DFT results

alpha-quartz GeO2 (space group P3121) | GGA-PBEsol | formation energy -1.65 eV atom⁻¹; vs lab value: formation enthalpy = -550 kJ/mol (298 K, thermochemical tables)
TlAlSSe (space group R3m), +1.5% biaxial strain in the (0001) plane | GGA-PBEsol (remark: without LO-TO splitting) | highest optical phonon frequency at Γ 350 1/cm
PbSi (space group I-4m2) | PET-MAD-S 1.6 (machine-learned potential) | formation energy 0.61 eV atom⁻¹
CdZnTe2 (space group R3m), +1.2% shear strain between [1-100] and [0001] | GGA-PBE | calculated bandgap energy 0.58 eV